PBEsol+D3(BJ) gives TlI3 (space group I4/mmm, no. 139) (remark: doubtful: it includes the strain energy of another functional's geometry) a formation energy from the elements of -0.62 eV per atom.
PET-OMat-S (machine-learned potential) gives BiCo (space group P63/mmc, no. 194) a formation energy from the elements of 0.24 eV per atom.
RPBE gives Ti2NbHf3C6 (space group C2/m, no. 12) (remark: doubtful: it includes the strain energy of another functional's geometry) a formation energy from the elements of -0.89 eV per atom.
SevenNet-0 (machine-learned potential) gives In2GeSiO7 (space group Cm, no. 8) a formation energy from the elements of -1.97 eV per atom.
GGA-PBEsol gives NbZr6GeO16 (space group C2, no. 5) (remark: doubtful: it includes the strain energy of another functional's geometry) a formation energy from the elements of -3.23 eV per atom.
rSCAN gives Mn2LiInO4 (space group Pmm2, no. 25) (remark: doubtful: it includes the strain energy of another functional's geometry) a formation energy from the elements of -1.92 eV per atom.
r²SCAN predicts that Cu3Pt (space group Pm-3m, no. 221) (remark: doubtful: it includes the strain energy of another functional's geometry) has a formation energy from the elements of -0.15 eV per atom. Experimentally, it has a formation enthalpy of -43.19 kJ/mol (powder, direct synthesis calorimetry).
GGA-PBEsol predicts that NaTl-type CdLi (space group Fd-3m, no. 227) has a formation energy from the elements of -0.26 eV per atom.
GGA-PBE gives PbSr (space group Cmcm, no. 63) a formation energy from the elements of -0.55 eV per atom.
GGA-PBEsol predicts that NiCo2Fe (space group P-6m2, no. 187) has a formation energy from the elements of 0.04 eV per atom.
GGA-PBEsol predicts that SnSi2O6 (space group C222) has a formation energy from the elements of -2.35 eV per atom.
LDA gives WVTaC2 (space group R3m, no. 160) (remark: doubtful: it includes the strain energy of another functional's geometry) a formation energy from the elements of -0.45 eV per atom.
WC predicts that HgCd2BeS4 (space group Pmm2, no. 25) has a formation energy from the elements of -0.60 eV per atom.
GGA-PBE predicts that Zn2AgAuLi2 (space group P-6m2, no. 187) has a formation energy from the elements of -0.29 eV per atom.
PBE+D3(BJ) predicts that GaB3N2As2 (space group Imm2, no. 44) has a formation energy from the elements of 0.20 eV per atom.
GGA-PBE predicts that GaAlBi2 (space group R3m) has a formation energy from the elements of 0.04 eV per atom.